Computed values

Formula & Space group & Method & Result & expt. \\
\hline
half-Heusler TaRuSb & - & DFT-r2SCAN & calculated E_g (direct) 2.15 eV & - \\
thallium calcium chloride & Pnma & DFT-HSE06 & calculated E_g (direct) 5.42 eV; calculated energy gap including spin-orbit interaction 5.04 eV & - \\
MgZn(SeO3)2 & P21/c & DFT-HSE06 & calculated E_g (direct) 5.61 eV & - \\
Lu2GeTe4 & Fd-3m & DFT-HSE06 & calculated E_g (direct) 1.24 eV & - \\
ZnV2TeO8 & P-4 & DFT-HSE06 & calculated E_g (direct) 4.72 eV & - \\
ZnSb2Po2I4 & P3m1 & HSE06+D3 & calculated E_g (direct) 0.84 eV; D_calc 6.53 g/cm3 & - \\
defect chalcopyrite HgAl2Se4 & - & DFT-HSE06 & calculated E_g (direct) 2.41 eV & - \\
KBa(N3)2F & I4/mcm & DFT-HSE06 & calculated E_g (direct) 4.29 eV & - \\
Li2HfS3 & R-3 & DFT-HSE06 & calculated E_g (direct) 3.03 eV & - \\
aluminium monosulfide & Pnnm & r²SCAN+rVV10 & calculated E_g (direct) 2.24 eV & - \\
Na2AuSb & Cmcm & DFT-HSE06 & calculated E_g (direct) 0.72 eV; calculated energy gap including spin-orbit interaction 0.53 eV & - \\
cation-ordered rock-salt trilithium niobate & - & DFT-HSE06 & calculated E_g (direct) 5.52 eV & - \\
Bi4O7 & P21 & DFT-HSE06 & calculated E_g (direct) 1.99 eV; calculated energy gap including spin-orbit interaction 1.71 eV & Bi4O7 (P-1): band gap 1.89 eV (optical gap quoted from earlier work), band gap 1.82 eV (powder, UV-vis diffuse reflectance) \\
LiGeI3 & R3c & DFT-HSE06 & calculated E_g (direct) 2.04 eV & - \\
K2In2SnO6 & C2/m & DFT-HSE06 & calculated E_g (direct) 3.97 eV; D_calc 5.08 g/cm3; ΔE vs. competing phases -8 meV/atom & - \\
LiAuF2 & R-3m & DFT-HSE06 & calculated E_g (direct) 3.54 eV & - \\
β-indium(II) selenide & - & r²SCAN+rVV10 & calculated E_g (direct) 0.85 eV & band gap 1.34 eV (single crystal, 17 K, optical absorption edge) \\
sodium cuprate(III) & Cmcm & DFT-HSE06 & calculated E_g (direct) 2.88 eV & - \\
bismuth trisulfide & R-3m & DFT-HSE06 & calculated E_g (direct) 1.34 eV; calculated energy gap including spin-orbit interaction 0.67 eV & Bi2S3 (Pnma): smallest direct gap 1.7 eV (electrodeposited film); Bi2S3 (orthorhombic, Pnma): band gap 1.3 eV \\
Cs3Pb2I2Br5 & I4/mmm & DFT-HSE06 & calculated E_g (direct) 2.52 eV & - \\
AgInSiTe4 & Pc & DFT-HSE06 & calculated E_g (direct) 1.88 eV & - \\
Li2B3N3Br2 & P321 & DFT-HSE06 & calculated E_g (direct) 4.99 eV & - \\
SrBiS2Br & Pnma & r²SCAN+rVV10 & calculated E_g (direct) 2.24 eV & - \\
CaSiI4 & P21/m & DFT-HSE06 & calculated E_g (direct) 2.83 eV & - \\